Calculated properties

TaGe2 in P6222, at 15 GPa by HSE12s -> theoretical VBM–CBM gap 0.00 eV; vs experiment: TaGe2 (C40, P6222) at ambient pressure: band gap 0 eV (a metal, no gap)
tetragonal Ca2OTe in I-42d by r2SCAN+D3(BJ) -> theoretical VBM–CBM gap 3.04 eV
stannite-type Cu2HgSnSe4, uniaxial strain ∥ [110]: +0.5% by LDA -> theoretical VBM–CBM gap 0.00 eV; vs experiment: unstrained Cu2HgSnSe4 (tetragonal, I-42m): band gap 0.17 eV
cubic MgHfRuAu in F-43m, fixed MgHfRuRh cell by HSE06 -> theoretical VBM–CBM gap 0.00 eV
CsCl-type RuSi, -3.6% axial strain along [111] at fixed cross-section by r2SCAN -> theoretical VBM–CBM gap 0.00 eV; vs experiment: unstrained RuSi (P213): band gap 0.31 eV (activated resistivity)
V4C2SSe in P-6m2, on the lattice of Ti4C2SSe by HSE06 -> theoretical VBM–CBM gap 0.00 eV
AgCu2AsSe4 in I-42m, on the lattice of AgCu2AsS4 by HSE06 -> theoretical VBM–CBM gap 0.87 eV
cubic ReO3 in Pm-3m, +1.5% uniaxial strain along [111], other dimensions held by r2SCAN+D3(BJ)-ATM -> theoretical VBM–CBM gap 0.00 eV; vs experiment: unstrained ReO3 (Pm-3m): band gap 0 eV (a metal, no gap)